First-principles data

* PdSeS (Pca21, orthorhombic): LDA (remark: doubtful: it includes the strain energy of another functional's geometry) heat of formation -0.32 eV/atom
* ScBN2 (R3m, rhombohedral): PET-OMat-S (machine-learned potential) heat of formation -0.67 eV/atom
* Bi2RuTiO6 (Pmm2): PBE heat of formation -1.45 eV/atom
* Nb2TiVO8 (Cm, monoclinic): r2SCAN (remark: doubtful: it includes the strain energy of another functional's geometry) heat of formation -2.89 eV/atom
* Ge2BC2 (I4/mmm): PBEsol heat of formation 0.90 eV/atom
* GaAl5N6 (P31m, trigonal): SevenNet-l3i5 (machine-learned potential) heat of formation -1.30 eV/atom
* Ca2SnSb (Amm2, orthorhombic): PBEsol heat of formation -0.75 eV/atom
* W2Ru3 (R-3m, rhombohedral): PBE heat of formation 0.16 eV/atom
* Ti2PdNiSi2 (P21/m, monoclinic): r2SCAN heat of formation -0.87 eV/atom
* Ge3CO8 (C2, monoclinic): r2SCAN (remark: doubtful: it includes the strain energy of another functional's geometry) heat of formation -1.53 eV/atom
* BaCaTi2O6 (Pmm2, orthorhombic): BLYP (remark: doubtful: it includes the strain energy of another functional's geometry) heat of formation -3.33 eV/atom
* TaVO5 (I4mm, tetragonal): PBE heat of formation -2.42 eV/atom
* InGaAlP3 (Imm2, orthorhombic): PBE heat of formation -0.41 eV/atom
* Zr3Se (P6322, hexagonal): PBEsol heat of formation -0.41 eV/atom
* Cd3SeTe2 (P3m1, trigonal): PET-OMAD-S+D3(BJ) (machine-learned potential) heat of formation -0.33 eV/atom
* MoIrSiGe (Pmm2, orthorhombic): PET-OMat-S (machine-learned potential) heat of formation -0.18 eV/atom
* ordered WSe1.5S0.5 (Cm, monoclinic): PET-OMAD-S (machine-learned potential) (remark: doubtful: it includes the strain energy of another functional's geometry) heat of formation -0.67 eV/atom
* AuCu3Sn4 (Pmma, orthorhombic): r2SCAN+rVV10 (remark: doubtful: it includes the strain energy of another functional's geometry) heat of formation -0.03 eV/atom
* ZrRu2Nb2N5 (Imm2): MACE-MPA-0 (machine-learned potential) heat of formation -0.56 eV/atom
* CdHgCa2S4 (P3m1, trigonal): MACE-MPA-0 (machine-learned potential) heat of formation -1.13 eV/atom
* Pb2SnZrO6 (P4/mmm, tetragonal): PBE (remark: doubtful: it includes the strain energy of another functional's geometry) heat of formation -1.83 eV/atom
* dolomite-type MgB2SnO6: MACE-MPA-0 (machine-learned potential) heat of formation -2.47 eV/atom
* CoPt (Pm-3m): vdW-DF-cx (remark: doubtful: it includes the strain energy of another functional's geometry) heat of formation 0.11 eV/atom; vs experiment: CoPt (P4/mmm): formation enthalpy = -25 kJ/mol (thermochemical compilation)
* La2ScAlO6 (P4/mmm, tetragonal): LAK heat of formation -3.67 eV/atom
* chalcopyrite AgInSe2: PBEsol heat of formation -0.37 eV/atom; vs experiment: formation enthalpy = -241.8 kJ/mol
* CaMg (Imma, orthorhombic): PBE heat of formation 0.02 eV/atom
* WMoS4 (Cc): PET-OMat-S (machine-learned potential) (remark: doubtful: it includes the strain energy of another functional's geometry) heat of formation -0.84 eV/atom
* MnNiAlO4 (Imma, orthorhombic): PBE+U heat of formation -2.22 eV/atom
* Sn2Ge2SSe3 (Pm): rVV10 heat of formation -0.40 eV/atom
* AuCu3Sb4 (P2/m, monoclinic): r2SCAN (remark: doubtful: it includes the strain energy of another functional's geometry) heat of formation 0.03 eV/atom
* Cd3HgZn2Se6 (P3m1, trigonal): optB88-vdW heat of formation -0.56 eV/atom
* VSnS2Se2 (P3m1, trigonal): LDA (remark: doubtful: it includes the strain energy of another functional's geometry) heat of formation -0.55 eV/atom